Computed values

Sn$_4$C$_2$TeSe (P-6m2) / MS1 / density of states within about 0.2 eV of the Fermi level 0.394 states/eV per atom
Mo$_2$TaHfZr$_4$C$_8$ (C2/m), (001) biaxial strain, ε = -1% / r²SCAN / theoretical band gap 0.00 eV
Ga2AlPAs2 (Imm2), -3% biaxial strain in the (010) plane, other dimensions held / GGA-PBEsol (remark: without LO-TO splitting) / top optical phonon 450 cm⁻¹
CrLa$_2$MgO$_6$ (R-3), (0001) biaxial strain, ε = +1.6% / DFT-LDA / net moment 0.20 μB per atom
Al2Ga2PAs3 (F-43m) / PET-OMAD-S (machine-learned potential) / shear modulus (Hill average) 37.55 GPa / Young's modulus (Hill average) 95.26 GPa / elastic constant C11 101.6 GPa / elastic constant C12 52.02 GPa / elastic constant C44 49.63 GPa / Poisson's ratio (Hill average) 0.268
C$_3$H$_5$NO$_2$ (P-1) / rVV10 (remark: without LO-TO splitting) / top optical phonon 3205 cm⁻¹
CsBrCl2 (P63/mmc), +3% biaxial strain in the (0001) plane / DFT-LDA / theoretical smallest direct gap 2.541 eV
Co$_5$USi$_3$ (P4/mmm) / PET-OMat-S (machine-learned potential) / energy of formation -0.44 eV per atom
MoCrN$_2$ (P4/mmm) / RPA@PBEsol (remark: doubtful: it includes the strain energy of another functional's geometry) / energy of formation -0.19 eV per atom
NiVSc$_2$O$_6$ (P2$_1$/c) / N12 (remark: doubtful: it includes the strain energy of another functional's geometry) / energy of formation -2.50 eV per atom
Al$_4$Ni$_2$PtTi (R3m) / GGA-PBEsol / density of states within about 0.2 eV of the Fermi level 0.653 states/eV per atom
beta-WB, (001) biaxial strain, ε = +2.4% / N12 / volume 10.7 Å³ per atom [measured: unstrained WB (I41/amd): volume 10.27 Å³/atom (diffraction)]